Calculated properties

trigonal Sb₂SSe₂ (space group No. 164) by HSE03 → calculated band gap E_g 0.2 eV [measured: Sb2SSe2 (alloy, Pnma): band gap = 1.25 eV (nanostructure, optical absorption)]
orthorhombic TiB₄ (space group No. 71) by PBEsol+DMFT → maximum long-time d-shell magnetic moment in the paramagnetic phase 0.088 μB, largest unscreened (instantaneous) d-shell local moment 1.541 μB, mass enhancement m*/m 1.081